Calculated properties

formula	space group	case	method	cell volume per atom [A^3/atom]	experiment
iridium ruthenium oxide (IrRuO4)	Cmmm	superlattice with 1/1 periodicity	SCAN+rVV10	10.4	-
intermetallic MgLaPt2Zn2	P-3m1	-	SevenNet-0 (machine-learned potential)	19.5	-
Mg5S4Te	I-4m2	under biaxial strain of -2% in the (001) plane	GGA-PBEsol	24.2	-
indium gallium aluminum antimonide (InGa2AlSb4)	I-42m	-	TM	29.9	-
InAlSb2	P3m1	-	GGA-PBEsol	31.9	-
lead indium oxide (Pb3InO)	Pm-3m	-	LDA+U	24.0	-
In4P3Bi	P-43m	-	PBEsol+D3	28.0	-
Zr4CN3	P2/m	-	MACE-MPA-0 (machine-learned potential)	12.5	-
L21 GaCo2Ta	-	-	r²SCAN	12.9	volume 12.99 Å³/atom (diffraction)
Ca2MgNBi	P4/mmm	-	vdW-DF	22.4	-
tantalum niobium sulfide (Ta2NbS6)	Cm	-	DFT-LDA	18.3	-
GaIn3Se2S2	R3m	P = 6 GPa	PET-OMat-S+D3(BJ) (machine-learned potential)	23.2	-
cobalt tantalum silicide (Co2TaSi2)	Fmmm	-	GGA-PBEsol	12.4	-
intermetallic Mg6CuAg	I4/mmm	-	HISS+SOC	19.9	-
Al4ScSb3P2	P1	-	GGA-PBEsol	26.1	-
cesium strontium cadmium chloride (Cs2SrCdCl6)	Fm-3m	under biaxial strain of +0.8% in the (110) plane	PET-OMAD-S (machine-learned potential)	31.7	-